First-principles data

With PBEsol+D3(BJ), we obtain for Li2LuIn (Fm-3m) a mean atomic volume of 18 Å³ per atom.

Calculations on orthorhombic CdMg$_3$S$_2$Te$_2$ (Cmm2) with DFT (r2SCAN) yield a CBM effective mass of 0.24 m0.

With SevenNet-l3i5 (machine-learned potential), we obtain for rhombohedral Mg$_4$Zn$_3$O$_7$ (R-3m) an elastic modulus C$_{44}$ of 66.96 GPa, a ν$_H$ of 0.283, a speed of sound (longitudinal, polycrystalline) of 7.303 km s⁻¹, a polycrystalline shear wave velocity of 4.015 km s⁻¹ and a θ$_D$ from the mean sound velocity of 620.8 K.

Calculations on orthorhombic Si$_3$TiO$_8$ (Cmmm) with AM05+U yield a CBM effective mass of 0.63 m0.

With WC, we obtain for CoSi (P4/mmm) a mean density of states in a window of roughly ±0.2 eV centred on E$_F$ of 0.536 states/eV per atom, a spin polarization near E$_F$ of -9.14 % and a maximum spin magnetic moment on a single atom of 0.449 μ_B.

Calculations on rhombohedral CrCdTe$_2$ (R3m) with DFT (PBE) yield a mean density of states in a window of roughly ±0.2 eV centred on E$_F$ of 0.530 states/eV per atom, a mean Fermi velocity ⟨v$_F$⟩ of 3.317 10⁵ m/s, a spin polarization near E$_F$ of 100 % and a maximum spin magnetic moment on a single atom of 3.682 μ_B.

With PET-OMat-S (machine-learned potential), we obtain for BaTiSi3O9 (P-6c2) (+0.5% biaxial strain in the (10-10) plane) a mean atomic volume of 14 Å³ per atom. In the lab, unstrained BaTiSi3O9 (P-6c2) shows a volume of 13.31 Å³/atom (diffraction).

With PBE+D3(BJ), we obtain for rhombohedral Li₂TiWF₁₂ (R3̄m, No. 166) (+3% biaxial strain in the (0001) plane) a mean atomic volume of 17 Å³ per atom.

Calculations on orthorhombic SrPbTi$_2$O$_6$ (Pmm2) with DFT (PBEsol) yield a bulk modulus B$_0$ of 127 GPa.

Calculations on orthorhombic Te$_3$O$_4$ (Pmmm) with SevenNet-l3i5 (machine-learned potential) (remark: doubtful: it includes the strain energy of another functional's geometry) yield a ΔH$_f$ of -0.5 eV per atom.

With LAK, we obtain for rhombohedral InGaO$_3$ (R-3) ([1-100] axis strained uniaxially by -0.8%) a calculated smallest valence-to-conduction band gap at the same k-point of 2.605 eV. When unstrained InGaO3 (β-Ga2O3 type, C2/m) is measured, the band gap is 3.3 eV (approximate).

With PBE+U, we obtain for monoclinic NiSeO$_3$F (P2$_1$/c) a mean atomic volume of 13 Å³ per atom.